Simulation summary

| Formula | Space group | System | Theory | Remark | Result | experiment |
|---|---|---|---|---|---|---|
| CaFe2ZrO6 | R32 | - | BLYP | - | D(E) averaged from about 0.2 eV below to about 0.2 eV above E_F 0.487 states/eV per atom; spin polarization near E_F -70.73 %; max. atomic spin moment m_s 2.512 Bohr magnetons | - |
| CuFeSe2 | P3m1 | +1.5% biaxial strain in the (0001) plane | MS2 | - | D(E) averaged from about 0.2 eV below to about 0.2 eV above E_F 1.089 states/eV per atom; mean carrier speed at the Fermi energy 1.640 10⁵ m/s; spin polarization near E_F -50.79 %; max. atomic spin moment m_s 3.477 Bohr magnetons | - |
| Ga4AlBi5 | I-4 | - | LAK | doubtful | D(E) averaged from about 0.2 eV below to about 0.2 eV above E_F 0.025 states/eV per atom | - |
| TaGe | F-43m | - | WC | - | D(E) averaged from about 0.2 eV below to about 0.2 eV above E_F 0.813 states/eV per atom; mean carrier speed at the Fermi energy 3.882 10⁵ m/s | - |
| copper(II) oxide | P4/nmm | - | r²SCAN+rVV10 | - | D(E) averaged from about 0.2 eV below to about 0.2 eV above E_F 0.483 states/eV per atom; mean carrier speed at the Fermi energy 4.957 10⁵ m/s | - |
| PtPd2NiSi4 | Pm | +2.25% uniaxial strain along [010] | LAK | - | D(E) averaged from about 0.2 eV below to about 0.2 eV above E_F 0.260 states/eV per atom | - |
| Sn2S2SeTe | P3m1 | +2.25% shear strain between [11-20] and [1-100] | PBE+D3(BJ) | - | D(E) averaged from about 0.2 eV below to about 0.2 eV above E_F 0.237 states/eV per atom; E(ε) − E(0) 0.789 meV atom⁻¹; shear stress σ_s 0.482 GPa | - |
| ω-Zr | P6/mmm | - | DFT-PBEsol | - | D(E) averaged from about 0.2 eV below to about 0.2 eV above E_F 1.009 states/eV per atom; mean carrier speed at the Fermi energy 3.354 10⁵ m/s; G_VRH 45.61 GPa; modulus of elasticity (Hill average) 119.1 GPa; elastic tensor component C11 175.3 GPa; elastic tensor component C12 78.62 GPa | shear modulus = 45.1 GPa (ultrasonic interferometry at 6.9-10.9 GPa), Young's modulus = 118.3 GPa (ultrasonic velocities) |